First-principles data

Crystal, Space group, Case, Theory, Cell volume per atom [Å^3/atom], experiment
Gd2Fe17C3, R-3m, -, r2SCAN meta-GGA, 12.6, -
V3MnIr4, Cmmm, -, r2SCAN meta-GGA, 13.7, -
Ni3Ga, Pm-3m, -, r2SCAN meta-GGA, 11.1, -
Sr3Ga2N4, C2/c, -, HSE06 hybrid DFT, 15.6, -
CuHg2AlSe4, I-42m, -, r2SCAN+rVV10, 24.9, -
Mn8Ni9Al18Sb, C2/m, -, r2SCAN meta-GGA, 13.2, -
Bi2GaO5, C2/c, -, HSE06 hybrid DFT, 15.5, -
Sc4GeTe3, Cmmm, -, r2SCAN+rVV10, 24.2, -
μ-Nb6Fe7, -, -, r2SCAN meta-GGA, 14.5, -
Sc3ZnO, Cmcm, -, r2SCAN meta-GGA, 16.6, -
α-BaAl2Ge2, -, -, r2SCAN+rVV10, 23.9, volume 23.98 Å³/atom (diffraction)
rock-salt HfN, -, -, DFT-LDA, 11.2, volume 11.53 Å³/atom (diffraction)
YHf4N6, Cmcm, -, r2SCAN meta-GGA, 12.4, -
La4Bi3Te, I4/mmm, -, r2SCAN meta-GGA, 36.2, -
Cs2ZnBr4, Pnma, -, r2SCAN+rVV10, 36.8, volume 38.24 Å³/atom (diffraction)
Ag16PtIn15Te24Se8, P1, -, r2SCAN+rVV10, 31.6, -
Ru2Ir, Cmcm, -, r2SCAN meta-GGA, 13.7, -
Dy3TaO7, C2221, -, r2SCAN meta-GGA, 13.3, -
Pb3(AsO4)2, P21/c, -, r2SCAN meta-GGA, 15.4, volume 15.04 Å³/atom (diffraction)
hexagonal ε-NbN, -, -, r2SCAN meta-GGA, 10.8, NbN (Fm-3m): volume 10.57 Å³/atom (diffraction)
Al5As3S3, Pmm2, -, HSE06+D3, 21.9, -
PbMg11Zn24O36, Fmm2, -, r2SCANh, 11.9, -
CaMg7Cd8Te4Se12, P1, -, HSEsol, 28.9, -
Be8Ge7CAs4P12, P1, -, r2SCANh, 17.2, -
CaSiN2, I-42d, NM calculation, r2SCAN meta-GGA, 12.0, "CaSiN2 (Pbca): volume 12.11 Å³/atom (150 K, diffraction)"
CdAl3Sb3Te, R3m, -, r2SCAN+rVV10, 30.5, -
SrPd2Al, Pnma, -, r2SCAN meta-GGA, 20.3, -
ReGa26As27, F-43m, -, r2SCANh, 22.6, -
CrCo5, Amm2, -, r2SCAN meta-GGA, 10.9, -
skippenite (Bi2TeSe2), R-3m, -, r2SCAN+D4, 31.2, volume 29.43 Å³/atom (diffraction)
HfZr7Mo8O32, I-42m, -, r2SCAN+U, 10.5, -
CaAl2O4, P21, -, r2SCAN meta-GGA, 12.8, CaAl2O4 (P21/c): volume 12.76 Å³/atom (diffraction)